Calculated properties

* ZrSnS₂Te₂ in #156: HSE06+D3(BJ) formation energy from the elements -0.86 eV atom⁻¹
* TiVCN in P4mm: SOGGA atomic volume 9.0 Å³ per atom
* Ti₃InN in #65: DFT-r2SCAN resistivity ρ at 300 K 82.2 uOhm cm
* MgIn5O8 in F-43m: r2SCAN+D4 atomic volume 13.4 Å³ per atom
* RbKNaTiOF5 in Imm2: WC (remark: doubtful: it includes the strain energy of another functional's geometry) energy of mixing ΔE_mix (reference states: K₂NaTiOF₅ and Rb₂NaTiOF₅, both in space group I4mm) 1.060 meV atom⁻¹
* ZrHf₂Mo in #123: DFT-HSE06 N(E) within ~0.2 eV of EF 1.230 states/eV per atom, average Fermi velocity 3.563 10⁵ m/s
* brookite TiO2 in Pbca, +1.6% uniaxial strain along [001]: DFT-r2SCAN cell length a 5.113 Å, lattice constant b 9.135 Å, unit-cell edge length c 5.541 Å, ρ 4.099 g cm⁻³, average nearest-neighbor distance 1.877 Å, shortest O–X distance (X in the first shell) 1.857 Å; vs measured: TiO2 (oP24, Pbca): a = 9.19 Å (on the paper's own axes); unstrained TiO2 (brookite, Pbca): density = 4.17 g/cm³ (given as relative density)
* GaBAsSb in #156: MS-PBEl (remark: doubtful: the cell isn't fully relaxed) atomic volume 20.9 Å³ per atom
* nickel monosilicide in #59: DFT-r2SCAN atomic volume 11.3 Å³ per atom; vs measured: NiSi (Pnma): volume = 12.09 Å³/atom (diffraction)
* RbSrCO₃F in #187, +1% equibiaxial strain in (10-10): PET-OMAD-S (machine-learned potential) atomic volume 16.6 Å³ per atom; vs measured: unstrained RbSrCO3F (P-6m2): volume = 16.65 Å³/atom (293 K, diffraction)
* POF in P1: SevenNet-0+D3(BJ) (machine-learned potential) maximum zone-centre vibrational frequency of the computational cell 878.7 cm⁻¹
* TiIr in #65, ε_biax = +1.5% in the (001) plane, all other strains zero: DFT-r2SCAN (remark: without LO-TO splitting) highest-frequency Γ mode without LO–TO splitting 288 cm⁻¹